Simulation summary

PBEsol predicts that La₂Zr₂O₅Te₂ (I4/mmm, tetragonal) has a calculated band gap of 0.61 eV.
SevenNet-0 (machine-learned potential) gives TiAuSi2 (P4/mmm) (remark: doubtful: it relaxed to a cell whose proportions differ from the given one's by over 8%; without LO-TO splitting) a highest zone-center phonon of 298 cm-1.
r2SCAN predicts that ordered Mg₀.₅Zn₀.₅O (Pmmn, orthorhombic) ((100)-plane biaxial strain: +1.5%, cell clamped out of plane) has a calculated band gap of 2.94 eV. Experiment gives Mg0.5Zn0.5O (alloy, P63mc) a band gap of 4.5 eV (film).
MACE-MPA-0 (machine-learned potential) gives Ga4AlP4As (Imm2) (+1.6% biaxial strain in the (010) plane, other dimensions held) an energy relative to the unstrained cell of 6.399 meV/atom and a mean in-plane stress, positive in tension of 2.893 GPa.
mTASK predicts that Rb2CdZn2O4 (C2/m) (remark: doubtful) has a hole mass (harmonic mean over directions) of 1.857 m_e.
PET-OMAD-S (machine-learned potential) predicts that BaScAl (I4/mmm, tetragonal) has a lowest optical phonon at the zone centre (negative if imaginary) of 69.80 cm⁻¹.
MACE-MPA-0 (machine-learned potential) gives NaGaTe₂ (I-42d, tetragonal) a formation energy of -0.62 eV/atom.
HSE06 predicts that RbLiZnS₂ (I-4m2, tetragonal) has a calculated band gap of 3.73 eV.